DFT results

Task: estimate the GW (G0W0@r²SCAN) result for Rb5AuO2Te (P4/mmm).
Answer: computed Eg 2.3 eV

Task: estimate the HISS result for cubic SrAuP (P213, No. 198).
Answer: computed Eg 1.3 eV

Q: What does HSEsol give for the (1 1 0) facet of tetragonal Ni4Si (I4/m, No. 87) (7.7 Å thick film)?
A: The computed Eg is 0.0 eV.

Q: What does HSEsol give for the (1 0 0) facet of orthorhombic PbBrI (Pnma, No. 62) (8.7 Å thick film)?
A: The computed Eg is 3.4 eV.

Task: estimate the HISS result for the (11-20) facet of rhombohedral V3Mo2 (R-3m, No. 166) (4.2 Å thick film).
Answer: computed Eg 0.0 eV

Task: estimate the MS-B86bl result for monoclinic ZnAuAg3 (Cm, No. 8).
Answer: computed Eg 0.0 eV

Task: estimate the HSE06 result for rhombohedral Ta2W5 (R-3m, No. 166).
Answer: computed Eg 0.0 eV

Q: What does HSE12 give for a 2D sheet of monoclinic ZrSe2Cl2 (C2/m, No. 12) (2 layers thick)?
A: The computed Eg is 2.5 eV.

Task: estimate the HSE06 result for cubic AmAs (Fm-3m, No. 225).
Answer: computed Eg 0.0 eV

Q: What does HSE06 give for SrMg5Se6 (C2/m)?
A: The computed Eg is 3.1 eV.

Measurements on YAuGe (P63mc) find a band gap of 0 eV (a metal, no gap).
Task: estimate the HSE06 result for YAuGe (Cmcm).
Answer: computed Eg 0.0 eV

When NbS2 (2H, P63/mmc) is measured, the band gap is 0 eV (a metal, no gap).
Task: estimate the PBEsol result for rhombohedral NbS2 (R3m, No. 160).
Answer: computed Eg 0.0 eV

Q: What does HSE06 give for the (100) surface of In3GaAl2N6 (C2) (14.9 Å film)?
A: The computed Eg is 1.9 eV.

Task: estimate the HSE06 result for hexagonal ScCo6Ge6 (P6/mmm, No. 191).
Answer: computed Eg 0.0 eV

Q: What does HSE06 give for the (1 0 0) facet of orthorhombic Mg2Cd2HgTe5 (Imm2, No. 44) (4.6 Å thick film)?
A: The computed Eg is 2.9 eV.

Q: What does HSE06 give for CaYAsS (R3m)?
A: The computed Eg is 1.0 eV.